We ran GGA-PBE on Sn4SSe3 (Pm) and found that its me* is 0.16 m_0.
We ran GGA-PBE on Ba2ZrVS6 (P-3m1) (-1.5% biaxial strain in the (11-20) plane) and found that its magnetic moment is 0.0 μB/atom.
We ran r²SCAN on Ta3NbC4 (C2/m) (+1.6% uniaxial strain along [010]) and found that its atomic volume is 11 A^3/atom.
When Sc2GeHfO7 (Cm) is calculated with GGA-PBE, the enthalpy of formation is -3.0 eV per atom.
We ran rev-vdW-DF2 on an ultrathin sheet of GeSb2Se4 (+2.4% biaxial strain in its plane) and found that its average nearest-neighbor distance is 2.806 Å, its vertical distance between the top and bottom atoms is 10.28 Å, its d_min(Se–first shell) is 2.668 Å and its largest Se–ligand distance in the first coordination shell is 3.022 Å.
We ran PET-OMat-S (machine-learned potential) on Li2La2GaSi2 (Cmc21) and found that its lowest Γ-point phonon frequency excluding acoustic modes (imaginary reported as negative) is 58.62 cm⁻¹.
When CaHfO2S (P4/mmm) (at 3 GPa) is calculated with GGA-PBE, the calculated lowest direct bandgap is 2.831 eV.
When TiSi3O8 (Immm) is calculated with MACE-MPA-0+D3(BJ) (machine-learned potential), the enthalpy of formation is -2.9 eV per atom.
When CsPbI3 (I4/mcm) (+3.6% uniaxial strain along [100], other dimensions held) is calculated with GGA-PBEsol, the average nearest-neighbor distance is 3.333 Å, the d_min(I–first shell) is 3.173 Å and the largest I–ligand distance in the first coordination shell is 3.196 Å.
In the lab, C (Fd-3m) shows a volume of 5.67 Å³/atom (293 K, diffraction). We ran GGA-PBE on cubic diamond (C) and found that its atomic volume is 6 A^3/atom.
We ran LDA on IrPd (P-3m1) and found that its atomic volume is 14 A^3/atom.
We ran r²SCAN on Nb4AlC3 MAX phase and found that its N(E) within ~0.4 eV of EF is 0.276 states/eV per atom.
We ran GGA-PBEsol on InAlO3 (R32) (-1.5% uniaxial strain along [1-100]) and found that its average strain perpendicular to the loading direction is 0.498 %.
When NbMoSe4 (P-6m2) is calculated with PBE+D3(BJ), the calculated band gap Eg is 0.0 eV.
When NbZrTaS6 (P3m1) is calculated with GGA-PBE, the enthalpy of formation is -0.8 eV per atom.
We ran GGA-PBEsol on Hf3MoN2 (Amm2) and found that its density ρ is 12.89 g/cm^3, its average nearest-neighbor distance is 2.130 Å, its a-axis lattice constant is 3.184 Å, its lattice parameter b is 7.444 Å, its unit cell dimension c is 7.171 Å and its Mo-site bond length averaged over the 3 nearest neighbours is 2.121 Å.
When BaTi3O6 (P4/mmm) is calculated with r²SCAN, the magnetic moment is 0.2 μB/atom.
When unstrained Li2CoCl4 (Cmmm) is measured, the saturation moment per atom is 0.34 μB (powder, in a saturating field, 2.5 K, SQUID magnetisation at 70 kOe). When Li2CoCl4 (Cmmm) (+1.5% uniaxial strain along [010], other dimensions held) is calculated with GGA-PBE, the magnetic moment is 0.4 μB/atom.
When InGaN2 (P3m1) is calculated with PET-OMat-S (machine-learned potential), the enthalpy of formation is -0.2 eV per atom.
We ran GGA-PBE on MoSiC2 (P3m1) (P3m1 order with 25% unlike pairs) and found that its N(E) within ~0.4 eV of EF is 0.411 states/eV per atom.
When HgPBr (Cm) (+0.75% biaxial strain in the (001) plane) is calculated with PBE+D3(BJ), the atomic volume is 29 A^3/atom.
Measurements on HgO (Pnma) find a bulk modulus of 44 GPa. When HgO (F-43m) is calculated with PW91, the bulk modulus is 82 GPa.
When Ga4SbAs2P (P-42m) (+3% biaxial strain in the (001) plane, other dimensions held) is calculated with GFN1-xTB (tight binding), the E_strained − E_unstrained is 17.03 meV atom⁻¹ and the direction-averaged in-plane stress σip (positive for tension) is 3.419 GPa.
We ran GGA-PBEsol on SrPbGe2O6 (P4/mmm) (+0.75% uniaxial strain along [001]) and found that its atomic volume is 11 A^3/atom.
We ran PBEsol+D3(BJ) on CdZn2HgSe2Te2 (Cmm2) (remark: doubtful: the gap is so narrow that the bands may be crossed or inverted) and found that its calculated band gap Eg is 0.1 eV.
Experiment gives PtSe2 (P-3m1) a volume of 20.18 Å³/atom (diffraction). When 1T-PtSe2 (P-3m1) is calculated with r²SCAN+rVV10, the atomic volume is 21 A^3/atom.
We ran GGA-PBE on SiGe2N4 (P21/m) and found that its d_min(N–first shell) is 1.739 Å and its largest N–ligand distance in the first coordination shell is 1.871 Å.
When cubic Rb3Bi (-0.75% uniaxial strain along [111]) is calculated with GGA-PBE, the atomic volume is 48 A^3/atom.
We ran GGA-PBE on Al3PAs2 (I-4m2) (remark: doubtful) and found that its me* is 0.33 m_0.
When an ultrathin sheet of Sb2S3 (+0.8% uniaxial strain along a shortest lattice vector) is calculated with SCAN, the E_vac − E_CBM is 5.2 eV.
In the lab, unstrained Mo0.5W0.5S2 (alloy, 2H, P63/mmc) shows a smallest direct gap of 1.94 eV (80 K, reflectance spectroscopy). We ran PBE0@PBE on WMoS4 (P-3m1) (-3% biaxial strain in the (0001) plane, other dimensions held) and found that its calculated lowest direct bandgap is 3.333 eV.
We ran GLLB-SC on K2SeBr6 (Fm-3m) (remark: doubtful) and found that its direction-averaged hole mass mh (harmonic mean) is 1.878 m_0.